First-principles data

r²SCAN+rVV10 gives BaTa16Re6As4 (P4/mmm) a volume of 18 Å³ per atom.
DFT (r2SCAN) gives SrCoSi (P4/nmm) a volume of 23 Å³ per atom.
DFT (r2SCAN) predicts that orthorhombic Cm3TaO7 (Ama2) has a volume of 14 Å³ per atom.
hybrid DFT (HSE06) predicts that cubic IrBi3O6 (Ia-3) has a volume of 16 Å³ per atom.
r²SCAN+U predicts that tetragonal zinc metaborate (I-4) (spin-paired calculation) has a volume of 8 Å³ per atom.
r²SCAN+U predicts that alpha-silver metavanadate (C2/c) has a volume of 14 Å³ per atom. Measurements on it find a volume of 14.08 Å³/atom (diffraction).
r²SCAN+rVV10 gives rhombohedral (CH4)3(S6) (R3) a volume of 13 Å³ per atom.
r²SCAN+U gives Y5W4Mo2O26 (P-1) a volume of 14 Å³ per atom.
r²SCAN+rVV10 predicts that CsLuO2 (P63/mmc) has a volume of 18 Å³ per atom.
DFT (r2SCAN) predicts that orthorhombic SbSiN (Pca21) has a volume of 22 Å³ per atom.
DFT (r2SCAN) predicts that hexagonal WTa6Cu3O19 (P63/m) has a volume of 12 Å³ per atom.
DFT (r2SCAN) gives monoclinic Hf4BaN6 (P2/m) a volume of 15 Å³ per atom.
DFT (r2SCAN) gives orthorhombic Ga12Mn5 (Amm2) a volume of 16 Å³ per atom.
DFT (r2SCAN) predicts that tetragonal calcium metatantalate (P42/mnm) has a volume of 13 Å³ per atom. When CaTa2O6 (Pnma) is measured, the volume is 12.41 Å³/atom (diffraction).
HSE06+D3 gives monoclinic ordered HgIn0.5GaAl0.5S4 (P2) a volume of 22 Å³ per atom.
r²SCAN+rVV10 gives CaBe2Sb2 (P-3m1) a volume of 22 Å³ per atom.
DFT (r2SCAN) predicts that In2Mo5O10 (C2/m) has a volume of 12 Å³ per atom.
DFT (r2SCAN) gives tetragonal iron chromite (I41/amd) a volume of 10 Å³ per atom. In experiments on FeCr2O4 (Fd-3m), the volume is 10.50 Å³/atom (diffraction).
r²SCAN+rVV10 predicts that monoclinic Cd2Ti (C2/m) has a volume of 20 Å³ per atom.
DFT (r2SCAN) predicts that cubic SnZr3 (Pm-3m) has a volume of 22 Å³ per atom. As measured, SnZr3 (Pm-3n) has a volume of 22.31 Å³/atom (diffraction).
DFT (r2SCAN) gives hexagonal FeMn5Ge3 (P63/mcm) a volume of 14 Å³ per atom.
r²SCAN+rVV10 predicts that monoclinic ordered Hf1.5Zr1.5O5Se (P21/c) has a volume of 13 Å³ per atom.
DFT (r2SCAN) predicts that WMn3Si4 (R3) has a volume of 13 Å³ per atom.
HSE06+D3 gives tetragonal SnCd2S4 (I-42m) a volume of 25 Å³ per atom.